Calculated properties

Experimentally, bulk Gd2O2S (P-3m1) has an optical gap of 4.6 eV (roughly, at an unstated temperature). DFT-HSE06 predicts that the (101̄1) surface of Gadox (Gd₂O₂S) (thickness t = 5.9 Å) has a theoretical bandgap energy of 0.8 eV.
GW (G₀W₀@HSE06) gives Cs₃TlGa₂O₆ (C2/m) a theoretical bandgap energy of 3.4 eV.
HSE06+D3 gives ordered BiSe₀.₅S₁.₅ (Cm) a theoretical bandgap energy of 1.7 eV.
DFT-PBEsol predicts that a Mo₂Zn(101̄0) slab (P3̄m1) (thickness t = 7.7 Å) has a theoretical bandgap energy of 0.0 eV.
DFT-HSE06 predicts that the (11-20) surface of HgSbAs (R3m) (9.7 Å film) has a theoretical bandgap energy of 0.6 eV.
DFT-HSE06 gives ZnHfO₃ (R3̄) a theoretical bandgap energy of 5.7 eV.
HSEsol gives an isolated sheet of La₂SnI₂ (P3̄m1) (layer number N = 1) a theoretical bandgap energy of 0.5 eV.
r²SCAN+rVV10 gives the (10-11) surface of Y2Se3 (R-3c) (8.8 Å film) a theoretical bandgap energy of 2.4 eV.
DFT-HSE06 gives a Co₅Ga₆(001) slab (Immm) (thickness t = 12.0 Å) a theoretical bandgap energy of 0.0 eV.
HSE06+D3(BJ) predicts that W4TeS7 (Pm) has a theoretical bandgap energy of 0.0 eV.
DFT-PBEsol gives a CdGe₂O₅(010) slab (P1̄) (thickness t = 9.9 Å) a theoretical bandgap energy of 1.5 eV.
DFT-r2SCAN gives a (010) film of SrMg5In6 (about 7 Å thick ({110} on the underlying tetragonal axes)) a theoretical bandgap energy of 0.0 eV.